DFT results

PBE gives the zirconium tungsten nitride ZrWN2 in P-3m1 a computed band gap Eg of 0.00 eV.

LDA gives AsIMo in Pnma (at 4 GPa) a DOS within ~0.4 eV of EF of 0.547 states/eV per atom.

PBE+U gives Tb2Zn2MnO7 in P-421m a lattice constant a of 7.635 angstrom and a unit-cell parameter c of 5.410 angstrom.

PBEsol gives hcp Nb a volume per atom of 18.0 Å^3/atom. Experimentally, Nb (Im-3m) has a volume of 18.56 Å³/atom (diffraction).

PBE predicts that the yttrium lutetium scandium oxide Y2LuScO6 in R3 (R3 order with 23% unlike pairs) has a formation energy from the elements of -3.56 eV atom⁻¹.

WC predicts that ScInAlN3 in P3m1 (+1% biaxial strain in the (0001) plane, other dimensions held) has a ΔE vs. the undeformed cell of 3.269 meV per atom and a half-trace of the in-plane stress tensor (compression negative) of 5.120 GPa.

GFN1-xTB (tight binding) gives C2Ge2PbSi3 in P3m1 (at 4 GPa) a DOS within ~0.2 eV of EF of 0.236 states/eV per atom.

r2SCAN gives a sheet of BiGeS4Sc a harmonic mean of the directional hole effective masses of 0.555 mₑ.

PBE predicts that the magnesium zinc oxide Mg3Zn5O8 in Pm (+2% biaxial strain in the (001) plane, other dimensions held) has a mean nearest-neighbour (NN) spacing of 1.999 angstrom, a shortest Mg nearest-neighbour distance of 1.994 angstrom and a d_max from Mg to its first coordination shell of 2.039 angstrom.

PBEsol gives CuAlTe2 in P3m1 (-2% biaxial strain in the (0001) plane) a lattice constant a of 4.149 angstrom, a unit-cell parameter c of 7.045 angstrom, a volumetric mass density of 5.465 g/cm³, a mean nearest-neighbour (NN) spacing of 2.530 angstrom, a shortest Al nearest-neighbour distance of 2.550 angstrom and a d_max from Al to its first coordination shell of 2.692 angstrom. In experiments on unstrained CuAlTe2 (chalcopyrite, I-42d), the density is 5.5 g/cm³.

PBE+D3(BJ) gives BrNbP in P-6m2 (remark: doubtful) a DOS within ~0.2 eV of EF of 0.398 states/eV per atom.

PBE gives the indium gallium aluminum oxide InGaAl2O6 in Cm (-2% uniaxial strain along [100]) a d_max from Ga to its first coordination shell of 1.952 angstrom and an average Poisson strain of 0.610 %.

r2SCAN predicts that ZrTiSn2 in Pmn21 has a volume per atom of 21.6 Å^3/atom.

MACE-MPA-0 (machine-learned potential) gives rhombohedral AgBiSe2 in R-3m (+1.2% uniaxial strain along [11-20]) (remark: without LO-TO splitting) an ω_max(Γ) of 148 cm^-1.

PET-OMat-S (machine-learned potential) gives Ge2HfSi2Ti in F222 (-2% uniaxial strain along [100]) a volume per atom of 16.0 Å^3/atom.

r2SCAN+rVV10 predicts that half-Heusler FeSbTa in F-43m (remark: without LO-TO splitting) has an ω_max(Γ) of 278 cm^-1.

PBE gives GeI3Rb in P21/m a harmonic mean of the directional hole effective masses of 1.003 mₑ.

PET-OMat-S (machine-learned potential) gives C5Si3Ti2 in R3m (-1.2% biaxial strain in the (0001) plane) a volume per atom of 11.4 Å^3/atom.

PBEsol gives the lanthanum nickel zinc germanide La2Ni4Zn3Ge3 in P6/mmm (-1.2% biaxial strain in the (0001) plane) a volume per atom of 15.8 Å^3/atom.

PBEsol gives the indium gallium nitride InGaN2 in P3m1 a formation energy from the elements of -0.25 eV atom⁻¹.

LDA predicts that the scandium aluminum nitride ScAlN2 in P4/mmm has a formation energy from the elements of -1.79 eV atom⁻¹.

PET-OMat-S (machine-learned potential) predicts that PtPd5 intermetallic in Pmmm has a formation energy from the elements of -0.02 eV atom⁻¹.

PBEsol gives the lutetium ruthenium iron silicide Lu2Ru3Fe3Si4 in P2/m (on the lattice of La2Ru3Fe3Si4) a net magnetization of 0.36 Bohr magnetons per atom.

LDA gives the silver gold antimonide Ag5Au3Sb4 in Pmm2 a DOS within ~0.4 eV of EF of 0.346 states/eV per atom.